Sr2TiRuO6 in P4/mmm, P4/mmm order with 33% unlike pairs by r2SCAN+D3(BJ) => density of states within about 0.4 eV of the Fermi level 0.336 states/eV per atom
Ga4ZnLiCo6 in I4/mmm, -0.5% biaxial strain parallel to (100) by HSE06 => density of states within about 0.4 eV of the Fermi level 0.282 states/eV per atom, energy relative to the unstrained cell 0.644 meV/atom, mean in-plane stress, positive in tension -1.818 GPa
In3Ca7O2 in Cmmm, at 1 GPa by r2SCAN => density of states within about 0.4 eV of the Fermi level 0.297 states/eV per atom
In2ZrHf3C2 in P-3m1, P-3m1 configuration, 0% heteroatomic pairs by PBEsol => density of states within about 0.4 eV of the Fermi level 0.302 states/eV per atom, energy relative to the P3m1 order 0.830 meV/atom
Y6AsBi3Sb2 in C2, [100] axis strained uniaxially by +3% by r2SCAN => density of states within about 0.4 eV of the Fermi level 0.129 states/eV per atom, energy relative to the unstrained cell 6.909 meV/atom, uniaxial stress, positive in tension 2.535 GPa
Sn4PbAs2 in P1 by r2SCAN => density of states within about 0.4 eV of the Fermi level 0.223 states/eV per atom
CrCa2O4 in I4/mmm, ↑↓↑↓ spin stacking of (101) planes by PBEsol => density of states within about 0.4 eV of the Fermi level 0.351 states/eV per atom, largest spin moment on one atom 1.628 μB, energy relative to the ferromagnetic start -34.88 meV per Cr atom
In5AlP4Bi2 in P3m1 by PBEsol => density of states within about 0.4 eV of the Fermi level 0.202 states/eV per atom
VTiZrN4 in Cmc2_1 by PBEsol => density of states within about 0.4 eV of the Fermi level 0.315 states/eV per atom
Sc8BiSbTe6 in Fmm2, +2% uniaxial strain along [010] by r2SCAN+SOC => density of states within about 0.4 eV of the Fermi level 0.639 states/eV per atom
Ni4Zr2HfGe4 in Immm, +1% uniaxial deformation along [100], cell otherwise fixed by r2SCAN => density of states within about 0.4 eV of the Fermi level 0.406 states/eV per atom, energy relative to the unstrained cell 1.347 meV/atom, uniaxial stress, positive in tension 2.845 GPa
MnMgSe2 in P4/mmm by PBEsol (remark: not the ground state) => density of states within about 0.4 eV of the Fermi level 0.261 states/eV per atom, spin polarisation near the Fermi level 1.42 %, largest spin moment on one atom 4.220 μB, magnetocrystalline anisotropy (positive for an easy axis) -0.007 meV/atom, magnetocrystalline anisotropy per volume (positive for an easy axis) -0.055 MJ/m³, orbital moment of the most magnetic element 0.016 μB
C14H8AuAs6O2 in P-1, at 3 GPa by r2SCAN+D3(BJ) => density of states within about 0.4 eV of the Fermi level 0.108 states/eV per atom
CuPt6Co4Fe in Pmm2 by HSE06 (remark: doubtful: the cell isn't fully relaxed) => density of states within about 0.4 eV of the Fermi level 0.277 states/eV per atom, spin polarisation near the Fermi level -24.00 %, largest spin moment on one atom 3.608 μB
SnAuPd2 in Pmmm by PBEsol => density of states within about 0.4 eV of the Fermi level 0.502 states/eV per atom
HfZrTiNi4As3P in Pm by r2SCAN (remark: doubtful: the average over energy may be far from the value at the Fermi level itself, and can even change the other way) => density of states within about 0.4 eV of the Fermi level 0.369 states/eV per atom
Sn2CuNi8Au in P3m1 by r2SCAN+rVV10 => density of states within about 0.4 eV of the Fermi level 0.986 states/eV per atom
ordered CoAl0.5In0.5 in P-3m1, fixed Rh2AlIn cell by PBEsol => density of states within about 0.4 eV of the Fermi level 0.814 states/eV per atom, spin polarisation near the Fermi level -9.12 %, largest spin moment on one atom 0.760 μB
Au2Ca5 in C2/c by r2SCAN => density of states within about 0.4 eV of the Fermi level 0.776 states/eV per atom
SnGaMg5Ca in C2/c by r2SCAN+D3(BJ)-ATM => density of states within about 0.4 eV of the Fermi level 0.321 states/eV per atom
Rh2SrBa3O9 in P-3m1, at 6 GPa by WC => density of states within about 0.4 eV of the Fermi level 0.458 states/eV per atom, spin polarisation near the Fermi level -31.59 %, largest spin moment on one atom 1.035 μB
YCrB4 in Cmmm by revTPSS => density of states within about 0.4 eV of the Fermi level 0.215 states/eV per atom
Fe2SrBa3Se9 in P3m1 by LDA (remark: not the ground state) => density of states within about 0.4 eV of the Fermi level 0.778 states/eV per atom, largest spin moment on one atom 2.901 μB
Ag4Ga4Se7Te in P3m1 by rev-vdW-DF2 => density of states within about 0.4 eV of the Fermi level 0.475 states/eV per atom
FeLaO3 in R-3c, ↑↑↓↓ by WC => density of states within about 0.4 eV of the Fermi level 0.610 states/eV per atom, largest spin moment on one atom 2.768 μB, energy relative to the parallel start 115.6 meV per Fe atom [measured: FeLaO3 (Pnma): ordered moment = 4.65 μB (for Fe, 43 K, neutron powder diffraction)]
TiSiGe in P2/c, -1.5% biaxial strain in the (010) plane by optB88-vdW => density of states within about 0.4 eV of the Fermi level 0.380 states/eV per atom
AlPdLu in Pnma, +3% uniaxial deformation along [001], cell otherwise fixed by HSE06 => density of states within about 0.4 eV of the Fermi level 0.355 states/eV per atom, energy relative to the unstrained cell 7.167 meV/atom, uniaxial stress, positive in tension 3.847 GPa
Pd3Ge in Pmmn by BEEF-vdW => density of states within about 0.4 eV of the Fermi level 0.463 states/eV per atom
BiAu2AgBa4 in R3m, R3m configuration, 50% heteroatomic pairs by r2SCAN+SOC => density of states within about 0.4 eV of the Fermi level 0.570 states/eV per atom
W6Si3C2N in P2 by SCAN => density of states within about 0.4 eV of the Fermi level 0.434 states/eV per atom
WTaHf2S8 in P3m1 by sX-LDA => density of states within about 0.4 eV of the Fermi level 0.265 states/eV per atom
Ni3AuSn2 in P3m1 by r2SCAN => density of states within about 0.4 eV of the Fermi level 0.631 states/eV per atom